Simulation summary

VMoWNbO8 [Pmmm]
functional: PW91
remark: doubtful: it includes the strain energy of another functional's geometry
formation enthalpy: -2.18 eV atom⁻¹

Sn3Si5 [R3m], Sb substituting for Si (site 4 of 5), under +1.6% of biaxial strain in the (0001) plane, 1 in 20
functional: DFT (LDA)
lattice constant a: 4.182 angstrom
unit cell dimension c: 40.11 angstrom
⟨d_NN⟩ (dopant site, 4-fold coordination): 2.675 angstrom
volume change per atom: 0.272 %

Sr2NiMoO6 [I4/m], Cu substituting for Ni, 1 in 4
functional: DFT-PBEsol
substitution energy: 0.68 eV

Ga [#166], (0001)-oriented surface, 18.4-Å-thick slab
functional: PET-OMat-S (machine-learned potential)
surface energy: 0.67 J m-2
experiment: Ga (Cmce): mean surface energy = 0.77 J/m² (293 K)

HfTiW2O8 [#1]
functional: DFT-PBEsol
average bond length from Ti to its 7 closest atoms: 2.068 angstrom

fluorite-type PtAl2 [Fm-3m], neutral Pt vacancy, 48-atom cell, Al-rich
functional: LAK
remark: doubtful: it includes the strain energy of another functional's geometry
ΔE_f: 1.16 eV

orthorhombic PtSi, (001)-oriented surface, 11.8-Å-thick slab
functional: DFT-PBE
calculated E_g: 0.00 eV
experiment: bulk PtSi (B31, Pnma): band gap = 0 eV (a metal, no gap)

ordered Mg0.5Zn0.5O [#123], (110)-oriented surface, 8.5-Å-thick slab
functional: PBEsol+D3(BJ)
calculated smallest direct gap: 2.894 eV
experiment: Mg0.5Zn0.5O (alloy, P63mc): band gap = 4.5 eV (film)

ScTaSe2Te2 [#156], Bi_Te defect (next to 3 Ta), dopant: Bi, 12.5%
functional: optB88-vdW
average DOS within approximately ±0.4 eV of the Fermi level: 0.553 states/eV per atom

Ag2ZnSnTe4 [#82]
functional: DFT-PBEsol
lattice constant a: 6.348 angstrom
unit cell dimension c: 12.38 angstrom

Li [Fm-3m]
functional: DFT-PBE
average volume per atom: 20.2 Å3/atom
experiment: volume = 21.35 Å³/atom (diffraction)

NiCdSb4 [P21/c], (001) surface, 9.9 Å film
functional: PET-OMat-S (machine-learned potential)
surface energy: 0.25 J m-2

ordered IrGe0.5Si0.5 [#25]
functional: DFT-PBE
lattice constant a: 2.920 angstrom
unit-cell edge length b: 3.802 angstrom
unit cell dimension c: 5.228 angstrom
calculated density: 13.88 g cm⁻³
nearest-neighbor distance averaged over all atoms: 2.506 angstrom
average bond length from Ir to its 10 closest atoms: 2.731 angstrom

ordered W0.5Mo0.5O2 [#8], nanosheet, 2-layer stack
functional: DFT-PBE
calculated smallest direct gap: 1.527 eV

Si5C3Ge2 [#5], (100)-oriented surface, 7.6-Å-thick slab
functional: DFT-PBEsol
remark: doubtful: the gap is so narrow that the bands may be crossed or inverted
calculated E_g: 0.05 eV

ordered In0.6Al0.4As [#44]
functional: DFT-PBEsol
average electron effective mass: 0.04 m_0

In2Ga3PAs4 [#160]
functional: PET-OMAD-S (machine-learned potential)
wavenumber of the lowest-lying optical phonon at the Brillouin zone centre (negative if imaginary): 34.10 cm⁻¹

CsCl-type YCu
functional: DFT-PBE
average DOS within approximately ±0.4 eV of the Fermi level: 0.718 states/eV per atom

InGaAlAs3 [#1], Ge_Al defect (site 1 of 2), substitution level 1/4
functional: DFT (LDA)
remark: doubtful: it includes the strain energy of another functional's geometry
substitution energy: 1.52 eV

Cu2O [#224], (111)-oriented surface, 9.8-Å-thick slab
functional: DFT-r2SCAN
calculated smallest direct gap: 0.703 eV
experiment: bulk Cu2O (Pn-3m): band gap = 2.2 eV (0 K)

Cu3Sn [#194]
functional: DFT-r2SCAN
average DOS within approximately ±0.4 eV of the Fermi level: 0.253 states/eV per atom

CoBi2Se4 [#166]
functional: rev-vdW-DF2
average volume per atom: 24.2 Å3/atom

1T-HfS2, nanosheet, 3-layer stack
functional: vdW-DF2
electron affinity χ: 5.39 eV

PtSTe, nanosheet
functional: DFT-PBE
remark: doubtful
orientationally averaged effective hole mass (harmonic average): 1.072 m_0